First-principles data

Crystal & Symmetry & Case & Functional & Remark & Result & observed \\
\hline
dipotassium oxide (K2O) & P4_2/mnm, #136 & - & PBEsol+D3(BJ) & without LO-TO splitting & highest phonon wavenumber at q = 0 (without LO–TO splitting) 292 cm^-1 & - \\
TiMo3CN3 & Pm-3m, #221 & on the lattice of TiNb3CN3 & HSEsol & - & calculated energy gap 0.0 eV & - \\
La2PdPt & Amm2, #38 & on the lattice of La2PdCu & r2SCAN & - & resistivity ρ at 300 K 21 μΩ cm & - \\
LiGe2H3O5 & P1, #1 & - & AM05 & - & mean atomic volume 13 Å^3/atom & - \\
Al4Se3S3 & Cm, #8 & +0.5% uniaxial strain along [001] & revPBE0 & - & calculated energy gap 3.1 eV & - \\
PbSnSSe & P2/m & +1.6% biaxial strain in the (010) plane & LDA & without LO-TO splitting & highest phonon wavenumber at q = 0 (without LO–TO splitting) 205 cm^-1 & - \\
TaNi2Si2 & I4/mmm & - & optB86b-vdW & - & DOS near E_F (about ±0.2 eV) 0.481 states/eV per atom & - \\
YC & Cmcm & - & HSE03 & - & DOS near E_F (about ±0.2 eV) 0.359 states/eV per atom; mean Fermi speed 5.573 10⁵ m/s & - \\
Cs2KYCl6 & Fm-3m & on the lattice of Cs2KScCl6 & optB88-vdW & - & calculated energy gap 5.2 eV & - \\
K2PbSnCl6 & R3, #146 & - & r2SCAN & - & electron effective mass 0.90 mₑ & - \\
MnCo & P-6m2, #187 & - & LAK & - & mean atomic volume 11 Å^3/atom & - \\
Hg2Zn3S2Te3 & R3m & - & PBEsol & - & formation enthalpy -0.3 eV atom⁻¹ & - \\
indium arsenate (InAsO4) & Cmmm, #65 & - & r2SCAN & - & calculated energy gap 0.8 eV & - \\
zinc oxide (ZnO) & - & -3% biaxial strain in the (10-10) plane, other dimensions held & r2SCAN & without LO-TO splitting & highest phonon wavenumber at q = 0 (without LO–TO splitting) 584 cm^-1 & ZnO (P63mc): highest zone-centre phonon 552 cm⁻¹ (the silent B1 mode, at 10 K, by inelastic neutron scattering, on a single crystal) \\
MgLaSn2 & P4/mmm, #123 & - & optB88-vdW & - & formation enthalpy -0.5 eV atom⁻¹ & - \\
NbMoVCrC2 & P4mm, #99 & - & r2SCAN & - & formation enthalpy -0.3 eV atom⁻¹ & - \\
manganese disilicide (MnSi2) & P6_422, #181 & - & HISS & doubtful & softest optical mode frequency at q = 0 (negative if unstable) 90.13 cm^-1 & - \\
Cu3AgGe2S4Te2 & P1 & - & MACE-MPA-0 (machine-learned potential) & - & formation enthalpy -0.2 eV atom⁻¹ & - \\
SrBeSbH & P3m1, #156 & -1.5% uniaxial strain along [0001] & r2SCAN+rVV10 & - & mean atomic volume 19 Å^3/atom & - \\
CaSrGaSi & Amm2, #38 & - & vdW-DF & doubtful & mean Fermi speed 3.792 10⁵ m/s & - \\
Mg6RhIn2 & P-62m, #189 & - & MACE-MPA-0 (machine-learned potential) & - & G_VRH 20.72 GPa; Young's modulus (Voigt–Reuss–Hill average) 53.64 GPa; elastic stiffness constant C11 84.74 GPa; elastic stiffness constant C12 32.91 GPa; elastic stiffness constant C13 28.13 GPa; elastic stiffness constant C33 54.11 GPa & - \\
Al4PAs3 & P-4m2 & - & PBEsol & - & reciprocal of the direction-averaged inverse hole effective mass 0.280 mₑ; G_VRH 40.90 GPa; Young's modulus (Voigt–Reuss–Hill average) 104.0 GPa; elastic stiffness constant C11 138.7 GPa; elastic stiffness constant C12 31.77 GPa & - \\
CV2 & P-3m1, #164 & +2.4% uniaxial strain along [11-20] & r2SCAN & - & mean atomic volume 11 Å^3/atom & unstrained CV2 (Pbcn): volume 10.99 Å³/atom (diffraction) \\
carobbiite (potassium fluoride) & - & -0.8% biaxial strain in the (111) plane & PBEsol & without LO-TO splitting & highest phonon wavenumber at q = 0 (without LO–TO splitting) 188 cm^-1 & unstrained KF (Fm-3m): highest zone-centre phonon 185.8 cm⁻¹ \\